## InGaTe3 [P63/mmc]
DFT (PBE) results
lowest optical phonon frequency at Γ (imaginary shown as negative): -97.22 cm^-1

## 10H-ZnS [P63mc]
DFT-LDA results
calculated band-gap energy: 1.98 eV
expt.: ZnS (sphalerite, F-43m): band gap = 3.6 eV

## tetragonal ZrO<sub>2</sub>, +1.2% uniaxial strain parallel to [001]
DFT (PBEsol) results
a-axis lattice constant: 3.582 Å
lattice parameter c: 5.238 Å
mass density: 6.088 g cm⁻³
average nearest-neighbor distance: 2.072 Å
d<sub>min</sub>(Zr–first shell): 2.072 Å
first-shell Zr bond distance (max.): 2.072 Å
expt.: unstrained ZrO2 (P42/nmc): a = 3.599, c = 5.159 Å (powder X-ray diffraction); unstrained ZrO2 (tetragonal, P42/nmc): density = 6.1 g/cm³

## Zn2SSe [Cm]
DFT (PBEsol) results
average electron effective mass: 0.13 m_e

## ordered Hf<sub>0.25</sub>Ti<sub>0.75</sub>N [C2/m], -3% (100) biaxial strain, out-of-plane dimension fixed
r2SCAN meta-GGA results
DOS within ~0.2 eV of E<sub>F</sub>: 0.372 states/eV per atom
avg. in-plane stress (+ = tension): -22.92 GPa

## GaInO<sub>3</sub> [Cm]
DFT-LDA results
cell volume per atom: 11.8 Å3/atom
expt.: GaInO3 (P63/mmc): volume = 11.42 Å³/atom (diffraction)

## rock salt NaCl
PBE+D3 results
cell volume per atom: 22.7 Å3/atom
expt.: volume = 22.19 Å³/atom (diffraction)

## MnLi [Pm-3m]
DFT-LDA results
remark: doubtful
DOS within ~0.4 eV of E<sub>F</sub>: 1.153 states/eV per atom

## BeCdZnS<sub>3</sub> [P3m1]
HSE06@PBE results
calculated lowest direct bandgap: 2.771 eV

## Ca<sub>2</sub>HfSnO<sub>6</sub> [C2/m]
DFT-LDA results
lowest optical phonon frequency at Γ (imaginary shown as negative): 44.13 cm^-1

## ScGa<sub>3</sub>O<sub>6</sub> [Cm], +0.8% (001) biaxial strain
DFT (PBEsol) results
cell volume per atom: 10.6 Å3/atom

## ordered SnS<sub>1.5</sub>Se<sub>0.5</sub> [Pmc2<sub>1</sub>], -1% uniaxial strain parallel to [010]
PBE+D3(BJ) results
E(ε) − E(0): 0.831 meV per atom
uniaxial normal stress (compression negative): -1.097 GPa

## TiS [P6<sub>3</sub>/mmc], +3% [11-20] uniaxial strain, lateral dimensions fixed
DFT (PBE) results
DOS within ~0.2 eV of E<sub>F</sub>: 0.647 states/eV per atom
E(ε) − E(0): 7.623 meV per atom
uniaxial normal stress (compression negative): 5.473 GPa

## ordered Ta<sub>0.5</sub>Nb<sub>0.5</sub>Se<sub>0.5</sub>S<sub>0.5</sub>Te [P3m1], at 2 gigapascals
rev-vdW-DF2 results
cell volume per atom: 22.8 Å3/atom

## alpha-NaS [P-62m], -1% (0001) biaxial strain
GLLB-SC results
calculated lowest direct bandgap: 2.866 eV

## AlBN<sub>2</sub> [Pmm2], at 1 gigapascals
PET-OMat-S+D3(BJ) (machine-learned potential) results
cell volume per atom: 11.3 Å3/atom

## PbCdSSe [P-6m2]
DFT-LDA results
cell volume per atom: 30.5 Å3/atom

## A-type Y<sub>2</sub>O<sub>3</sub>, +2% (10-10) biaxial strain, out-of-plane dimension fixed
DFT (PBEsol) results
E(ε) − E(0): 9.656 meV per atom
avg. in-plane stress (+ = tension): 5.874 GPa

## Pb3SSe2 [Immm]
PW91 results
calculated band-gap energy: 0.48 eV

## ordered Sn<sub>0.5</sub>Si<sub>0.5</sub>O<sub>2</sub> [Pc], +1% (001) biaxial strain
DFT (PBEsol) results
average electron effective mass: 0.61 m_e

## ZrGe<sub>3</sub>O<sub>8</sub> [C222], +1% (001) biaxial strain
GLLB-SC results
hole effective mass (harmonic mean over directions): 3.371 m_e

## HfCl<sub>4</sub> [P2/c]
PBE+D3(BJ) results
d<sub>min</sub>(Hf–first shell): 2.308 Å
first-shell Hf bond distance (max.): 2.647 Å

## In<sub>2</sub>GaSb<sub>3</sub> [Imm2], +3.6% [100] uniaxial strain, lateral dimensions fixed
DFT (PBEsol) results
lowest optical phonon frequency at Γ (imaginary shown as negative): 41.51 cm^-1

## ordered CrI<sub>0.5</sub>Br<sub>2.5</sub>, atomically thin sheet
DFT (PBEsol) results
net magnetization: 0.75 μ_B/atom